Calculations on Li3CoSn2O8 (P-1) with r2SCAN meta-GGA yield a highest magnetic moment on any atom of 1.31 μB, a net magnetization of 0.00 T and an energy by which FM order is favored over the best competing order of -4 meV per magnetic atom.
With r2SCAN meta-GGA, we obtain for LuHf2Pt3SnGeBi (C2221) a formation energy per atom of -1.04 eV/atom.
Calculations on a (114)-oriented ScFe$_2$Co$_4$Pt$_9$ surface (P4/mmm, No. 123) with RPBE yield a ΔE_H (RPBE) of -0.48 eV, a ΔE_OH* (RPBE) of -0.39 eV and a ΔE_H* − ΔE_OH* from RPBE of -0.10 eV.
Calculations on Mg$_{13}$Cd$_7$Zn$_{14}$SnSe$_{35}$ (P1, No. 1) with HSEsol yield a computed band-gap energy of 1.32 eV.
Calculations on a neutral S vacancy (V$_\text{S}$) in Ca$_2$Zn$_2$As$_2$S (R$\bar{3}$m, No. 166) (S-rich conditions) with r2SCAN+rVV10 yield an E$_{form}$ of 5.37 eV.
With r2SCAN meta-GGA, we obtain for a (110)-oriented Sr$_4$Zn$_3$Si$_3$O$_{13}$ surface (P$\bar{4}$3n, No. 218) a surface energy of 0.72 J m-2.
With r2SCAN meta-GGA, we obtain for the (001) surface of Zr2O3 (P42/nmc) a work function φ of 3.26 eV.
Calculations on InGa$_2$O$_4$F (R$\bar{3}$m, No. 166) with HSE06 hybrid DFT yield a computed band-gap energy of 3.76 eV.
With r2SCANh, we obtain for AgIn$_8$GaAl$_6$O$_{24}$ (P3m1, No. 156) a mean atomic volume of 11.1 Å³/atom.
With r2SCAN meta-GGA, we obtain for the (001) surface of Rh2TlAl (P4/mmm) a surface energy of 0.90 J m-2.
With r2SCAN meta-GGA, we obtain for a (100)-oriented Bi$_3$GeVMoO$_{12}$ surface (Fdd2, No. 43) a surface energy of 0.62 J m-2.
Calculations on HgZn$_3$Si$_{21}$P$_3$ (P$\bar{3}$m1, No. 164) with r2SCAN+rVV10 yield a formation energy per atom of -0.05 eV/atom.
Calculations on TiCo$_6$Ge$_6$ (P6/mmm, No. 191) with r2SCAN meta-GGA (remark: the magnetic order is undecided) yield a highest magnetic moment on any atom of 0.58 μB, a net magnetization of 0.07 T, an abs(P(E$_F$)) of 4 % and an energy by which FM order is favored over the best competing order of -3 meV per magnetic atom.
With an estimate of Ce³⁺'s light (PBEsol ΔSCF and a learned potential's force constants), we obtain for CsBaI$_3$ (Pnma, No. 62) a predicted Stokes shift ΔS of the Ce³⁺ activator of 0.22 eV and an est. emission FWHM per band (Ce³⁺ doublet, 300 K) of 178 meV.
Calculations on La2MgAl2O7 (P-421m) with r2SCAN+U, at the ground state's structure yield an estimated depth of the Ce³⁺ 5d level below the conduction band edge of 0.36 eV.
With r2SCAN+rVV10, we obtain for SnSiO2F4 (Cmme) a mean atomic volume of 19.1 Å³/atom.
Calculations on Sc$_2$BiSb (R$\bar{3}$m, No. 166) with r2SCAN+rVV10 yield a formation energy per atom of -0.99 eV/atom.
With r2SCAN+U, we obtain for Mg$_2$HfTiO$_6$ (R3, No. 146) a ρ of 5.70 g/cm^3 and an energy relative to competing phases of 58 meV atom⁻¹.
Calculations on KZrNTe (P4/nmm) with r2SCAN meta-GGA yield a ρ of 4.26 g/cm^3, a cohesive energy E$_c$ of 4.74 eV/atom and a DOS at the Fermi level of 0.037 per eV per atom.
With DFT (PBEsol), we obtain for CaY$_3$CuAu$_3$Si$_4$ (P6$_3$/mmc, No. 194) a bulk modulus of 96 GPa.
With r2SCAN meta-GGA, we obtain for LaTa$_6$Mo$_2$C$_8$ (P$\bar{1}$, No. 2) a bulk modulus of 191 GPa.
With the study of a defect (r2SCAN, against HSE06's band edges), we obtain for H in an interstitial position (H$_\text{i}$) in CaTi$_3$O$_7$ (P2$_1$/m, No. 11) a formation energy of the defect with the Fermi level at mid-gap, under growth conditions that favour it of -0.07 eV.
With r2SCAN+U, we obtain for NiFe$_2$Si$_2$O$_8$ (P2$_1$/c, No. 14) a net spin moment of 0.00 μ_B/atom.
Calculations on a (0001)-oriented Hf$_2$In$_2$N surface (P$\bar{3}$m1, No. 164) with r2SCAN meta-GGA (remark: on (0001), next to In) yield a DFT-r2SCAN reaction barrier for H$_2$ dissociation starting from the free molecule and clean surface of 0.75 eV, a r²SCAN transition state energy for dissociative chemisorption of H$_2$ of 0.75 eV and a final-state energy for H$_2$ dissociation onto adjacent sites (r2SCAN) of 0.04 eV.
With r2SCAN meta-GGA, we obtain for Lu$_3$Au$_3$Sb$_4$ (R3m, No. 160) a net spin moment of 0.00 μ_B/atom.
Calculations on ZnGe$_2$I$_6$ (Fdd2, No. 43) with r2SCAN+rVV10 yield a ρ of 4.94 g/cm^3, an energy relative to competing phases of 40 meV atom⁻¹ and a cohesive energy E$_c$ of 2.45 eV/atom.
With r2SCAN meta-GGA, we obtain for Ba$_2$HoInTe$_5$ (Cmc2$_1$, No. 36) an electronic dielectric permittivity ε$_{el}$ (r2SCAN meta-GGA) of 7.56.
With r2SCAN meta-GGA, we obtain for ZrSnSi (P4/nmm, No. 129) a mean atomic volume of 20.6 Å³/atom.
With r2SCAN+rVV10, we obtain for Ag$_{45}$Bi$_{30}$As$_2$ (P$\bar{1}$, No. 2) a net spin moment of 0.00 μ_B/atom.
With HSE06 hybrid DFT, we obtain for Ra$_3$SnSi$_3$Se (Cm, No. 8) a computed smallest valence-to-conduction band separation at the same k-point of 0.99 eV and a bandgap calculated with spin–orbit coupling (SOC) of 1.00 eV.
Calculations on CdBeTe$_2$ (I$\bar{4}$2d, No. 122) with HSE06 hybrid DFT yield a N$_v$*K* for holes (HSE06) of 1.2, a smallest eigenvalue of the HSE06 hole effective mass tensor of 0.45 m_0, a HSE06 hole effective mass along the heaviest direction of 0.51 m_0, a smallest HSE06 direct gap between the top two valence bands near the band edge of 0.01 eV, an assured hole Fermi surface complexity factor (HSE06) of 1.2 and an assured hole density-of-states effective mass (HSE06) of 0.55 m_0.
With r2SCAN meta-GGA, we obtain for Na$_4$AgAsSe (Imma, No. 74) a ρ of 3.49 g/cm^3, an energy relative to competing phases of 51 meV atom⁻¹ and a cohesive energy E$_c$ of 2.56 eV/atom.